crystal & space group & case & method & remark & result & expt. \\
\hline
Hf2Co3Si & P63/mmc & - & PBEsol & - & bulk modulus 210 GPa & - \\
Ir5Al7 & P3m1 & - & SevenNet-0 (machine-learned potential) & - & shear modulus (Hill average) 53.13 GPa; Young's modulus (Hill average) 147.9 GPa; elastic constant C11 272.1 GPa; elastic constant C12 192.8 GPa; elastic constant C13 183.0 GPa; elastic constant C33 423.8 GPa & - \\
GaN & P4$_{2}$/mnm & - & HSEsol & - & computed band gap 3.11 eV & GaN (hexagonal): band gap 3.4 eV (298 K, direct, approximate) \\
Nb$_{3}$B$_{4}$ & Immm & - & HSE06 & - & density of states within about 0.2 eV of the Fermi level 0.253 states/eV per atom & - \\
Mg$_{5}$Pd$_{4}$Fe & P4/mmm & - & MACE-MPA-0 (machine-learned potential) & doubtful: it relaxed to a cell whose proportions differ from the given one's by over 8%; without LO-TO splitting & top optical phonon 280 cm-1 & - \\
NbZr3Se6Te2 & P3m1 & - & r2SCAN+rVV10 & - & computed band gap 0.00 eV & - \\
L12 PtNi$_{3}$ & Pm$\bar{3}$m & - & WC & - & net moment 0.56 μB/atom & saturation moment per atom 0.38 μB (Cu3Au type (L1_2), ordered, annealed, ordered; extrapolated to 0 K) \\
TiNiZn5 & P4/mmm & +2.4% biaxial strain in the (001) plane & MS1 & - & computed band gap 0.00 eV & - \\
Mn$_{3}$WO$_{6}$ & R$\bar{3}$ & -0.5% uniaxial strain along [11-20] & PET-OMat-S (machine-learned potential) & not the ground state & volume 12.5 Å³/atom & unstrained Mn3WO6 (R-3): volume 11.96 Å³/atom (diffraction) \\
FePtPd3Ni3 & Pmm2 & - & SevenNet-0 (machine-learned potential) & without LO-TO splitting & top optical phonon 219 cm-1 & - \\
Ni$_{3}$AgSn$_{2}$Sb & Cm & - & PBEsol & - & volume 16.9 Å³/atom & - \\
Cd4AtI7 & Cm & - & r2SCAN+rVV10 & - & energy of formation -0.95 eV/atom & - \\
BP & P63/mmc & - & LDA & - & mean electron mass 0.43 m_e & BP (zincblende, F-43m): electron mass 0.67 m_e (300 K) \\
Ti$_{2}$PSb & P6$_{3}$/mmc & +1% uniaxial strain along [11-20] & PBEsol & - & volume 17.5 Å³/atom & - \\
Au$_{2}$CuTiTe$_{4}$ & I$\bar{4}$2m & - & r²SCAN & - & computed band gap 0.00 eV & - \\
Ir$_{4}$CuAuZn$_{6}$ & C2/m & Immm order & PET-MAD-S 1.6 (machine-learned potential) & - & energy relative to the C2/m order -4.265 meV/atom & - \\
LiAg$_{2}$InCl$_{6}$ & R3 & - & r²SCAN & - & hole mass (harmonic mean over directions) 2.924 m_e & - \\
TaIr$_{6}$Ni$_{2}$ & C2/m & - & r²SCAN & - & volume 13.9 Å³/atom & - \\
C$_{12}$H$_{14}$N$_{4}$O$_{2}$ & P2$_{1}$/c & at 1.5 GPa & rVV10 & doubtful & hole mass (harmonic mean over directions) 6.364 m_e & - \\
C$_{7}$H$_{6}$N$_{4}$Se & P$\bar{1}$ & - & r2SCAN+D3(BJ) & - & density 1.905 g/cm³; mean distance to the nearest neighbour 1.235 Å; lattice constant a 3.828 Å; lattice constant b 8.350 Å; lattice constant c 12.50 Å; mean distance from the Se site to its 2 nearest neighbours 1.842 Å & - \\
V$_{2}$C & Pnma & - & SevenNet-l3i5 (machine-learned potential) & - & volume 11.0 Å³/atom & V2C (Pbcn): volume 10.99 Å³/atom (diffraction) \\
ThZrTiO$_{6}$ & Cm & -1.6% uniaxial strain along [100] & DD-RSH-CAM+SOC & - & computed smallest direct gap 6.494 eV & - \\
WPtNi$_{2}$Al$_{4}$ & R3m & +2.25% uniaxial strain along [11-20] & LDA & - & density of states within about 0.2 eV of the Fermi level 0.564 states/eV per atom & - \\
Ge$_{2}$SnTiO$_{6}$ & Fm$\bar{3}$m & - & r²SCAN & - & computed band gap 2.19 eV & - \\
ZrTiSnS$_{6}$ & R$\bar{3}$ & R-3 order with 100% unlike pairs & LDA & doubtful: it includes the strain energy of another functional's geometry & energy relative to the R3 order -0.020 meV/atom & - \\
Cs$_{3}$TeO$_{4}$F & I4/mcm & - & r²SCAN & - & shear modulus (Hill average) 12.78 GPa; Young's modulus (Hill average) 32.56 GPa; elastic constant C11 36.84 GPa; elastic constant C12 13.12 GPa; elastic constant C13 19.18 GPa & - \\
BaSc$_{2}$B$_{2}$O$_{7}$ & Cmcm & - & PBEsol & - & energy of formation -3.06 eV/atom & - \\
Ru$_{2}$Ni$_{2}$Ge$_{3}$Si & Pm & - & TPSS & - & computed band gap 0.00 eV & - \\
GeSe & P6$_{3}$/mmc & at 1 GPa & HSE06 & - & computed band gap 0.00 eV & GeSe (orthorhombic, Pnma) at ambient pressure: band gap 1.16 eV \\
Re$_{3}$Ir & Pm$\bar{3}$m & +1% biaxial strain in the (001) plane & PBEsol & - & volume 14.5 Å³/atom & - \\
B2 FeRh & Pm-3m & - & vdW-DF-cx & - & elastic constant C12 173.0 GPa; elastic constant C44 110.0 GPa; largest spin moment on one atom 3.192 μB; Poisson's ratio (Hill average) 0.330; longitudinal speed of sound in a polycrystal 5.566 km/s; transverse speed of sound in a polycrystal 2.803 km/s & ordered moment 3.17 μB (CsCl type, for Fe, ferromagnetic state above 320 K, near-equiatomic) \\
Lu$_{2}$Co$_{3}$NiSi$_{4}$ & Ibam & Ibam order with 50% unlike pairs & r2SCAN+rVV10 & doubtful: it includes the strain energy of another functional's geometry & energy relative to the C222 order 1.398 meV/atom & - \\